## Zr6AuBi2 (P-62m)
r²SCAN-L results
average volume per atom: 23 Å³ per atom

## Be2HgSe3 (#9)
PET-OMAD-S+D3(BJ) (machine-learned potential) results
bulk modulus B: 70 GPa

## Ba6ScPbO2 (P4/mmm), P4/mmm order with 33% unlike pairs
PBEsol results
average volume per atom: 32 Å³ per atom

## L12 PdCu3 (Pm-3m)
HSE06 results
bulk modulus B: 140 GPa

## Mg2Al (#11)
PBEsol results
average volume per atom: 21 Å³ per atom

## AuInSe2 (#166)
HISS results
average volume per atom: 22 Å³ per atom

## ordered In0.75Ga0.25P0.25As0.75 (#8)
BEEF-vdW results
remark: doubtful: it includes the strain energy of another functional's geometry
ΔHf: -0.2 eV atom⁻¹

## Co2AuCuSn4 (#164)
HSE06 results
ΔHf: 0.1 eV atom⁻¹

## Cd2Pb3SnS6 (#156)
r²SCANh results
computed minimum direct band gap: 1.118 eV

## Hf2CoSi2 (#12)
BEEF-vdW results
near-Fermi-level density of states (DOS, window half-width ≈ 0.2 eV): 0.641 states/eV per atom

## TeS (#1), pressure: 1 GPa
r2SCAN results
remark: doubtful: it relaxed to a cell whose proportions differ from the given one's by over 8%
computed minimum direct band gap: 1.345 eV

## IrCu3 (#12)
rMS-RPBEl results
near-Fermi-level density of states (DOS, window half-width ≈ 0.2 eV): 0.666 states/eV per atom
mean magnitude of the group velocity on the Fermi surface: 3.960 10⁵ m/s

## Hf2VSe4Te2 (C2/m), at 3 GPa
HSE06+D3(BJ) results
largest atomic spin magnetic moment: 1.820 μ_B

## Ca2LaNaSe4 (Cmmm)
HSE12s results
computed Eg: 2.9 eV

## Rb3VTe4 (#217), same cell size and shape as K3VTe4
r2SCAN results
elastic modulus C11: 37.63 GPa
elastic modulus C12: 11.14 GPa
elastic modulus C44: -2.76 GPa

## MnCo2Pb (Fm-3m)
PBEsol results
average volume per atom: 14 Å³ per atom

## mercury tungstate (HgWO4) (#88)
PBEsol results
ΔHf: -1.5 eV atom⁻¹
observed: HgWO4 (C2/c): formation enthalpy -937 kJ/mol, or -1.62 eV/atom (298 K)

## Ba4BiTe2I (I4/mmm)
LDA results
average volume per atom: 41 Å³ per atom

## CdHfN2 (P3m1)
LDA results
average volume per atom: 13 Å³ per atom

## ordered CdS0.25Se0.25Te0.5 (#65)
vdW-DF-cx results
near-Fermi-level density of states (DOS, window half-width ≈ 0.2 eV): 0.342 states/eV per atom

## TaCo2 (#227), spin-paired calculation
WC results
near-Fermi-level density of states (DOS, window half-width ≈ 0.2 eV): 1.547 states/eV per atom
energy difference ΔE relative to the calculation started from ferromagnetic (FM) order: 5.71 meV per Co atom

## MnBeZn2S4 (#121)
r2SCAN results
threshold energy for strong absorption (10 per micrometer): 3.983 eV
spectral reflectance at 589 nm: 18.18 %
RI at 589 nm: 2.487
imaginary refractive index (589 nm): 0.000
RI at 193 nm: 2.645
imaginary refractive index (193 nm): 1.489

## ZrSeS (#115), under uniaxial strain of +0.5% in the [100] direction
N12 results
computed Eg: 0.0 eV
observed: unstrained ZrSeS (alloy, P-3m1): band gap 1.32 eV (optical absorption)

## Na4AuI2Cl (P-1)
PBEsol+D3 results
effective mass of electrons: 0.34 m_0